Simulation summary

PtSi [P6₃/mmc], P = 12 GPa
functional: PBEsol
mass per unit volume: 12.48 g/cm3
average nearest-neighbor distance ⟨d_NN⟩: 2.467 Å
d_min(Pt–any atom): 2.467 Å
measured: PtSi (orthorhombic, Pnma) at ambient pressure: density = 12.4 g/cm³ (298 K)

KCNTe [Pbcm]
functional: vdW-DF
bulk modulus B: 14 GPa

tetragonal BaO₃Ti, P = 4 GPa
functional: rigid-ion Morse (force field)
ΔH relative to Pm3̄m: 0.00 meV/atom

NbS₆VW, two-dimensional structure
functional: PBE
remark: doubtful
vacuum work function: 5.8 eV

lonsdaleite Si
functional: r2SCAN
cell volume per atom: 20 Å3/atom
measured: Si (Fd-3m): volume = 20.02 Å³/atom (diffraction)

AlAsInP [Pmn2₁]
functional: TPSS
remark: doubtful: it includes the strain energy of another functional's geometry
formation energy per atom: -0.4 eV per atom

NaMg4VO7 [P63mc]
functional: PBE+U
cell volume per atom: 12 Å3/atom

LaLuO₆Y₂ [P3m1]
functional: LAK
remark: doubtful
electron band mass: 1.75 mₑ

SnSi2C3 [P3m1], -1% biaxial strain in the (0001) plane
functional: PET-OMAD-S (machine-learned potential)
cell volume per atom: 12 Å3/atom

TaVN2 [P3m1], -2% uniaxial strain along [0001]
functional: PBEsol
remark: doubtful
total energy per atom referenced to zero strain: 8.859 meV/atom

NiRu₅ [P3̄m1]
functional: WC
formation energy per atom: 0.1 eV per atom

YZnGaO4 [R3m], -0.8% biaxial strain in the (10-10) plane
functional: SevenNet-0 (machine-learned potential)
cell volume per atom: 13 Å3/atom

B2 AgMg [Pm3̄m]
functional: PBEsol
cell volume per atom: 18 Å3/atom
measured: volume = 18.16 Å³/atom (diffraction)

FeNbS₂Te₂ [P6̄m2]
functional: rev-vdW-DF2
DOS within ~0.2 eV of E_F: 1.096 states/eV per atom
spin polarisation of the electronic states near the Fermi level: -10.33 %
largest local spin magnetic moment μ_spin: 1.576 Bohr magnetons

MgZnSc4O8 [F-43m]
functional: LDA
remark: doubtful: it includes the strain energy of another functional's geometry
formation energy per atom: -3.4 eV per atom

BiSb3S6, sheet
functional: LDA
formation energy per atom: -0.3 eV per atom